In the lab, AgFeO2 (3-layer polytype, R-3m) shows an optical gap of 1.82 eV (powder, diffuse reflectance). AgFeO2 (Pna21) was studied in r2SCAN+U, where its computed band gap equals 1.11 eV.

Na3NbO4 (Fmm2) was studied in DFT-HSE06, where its computed band gap equals 5.59 eV.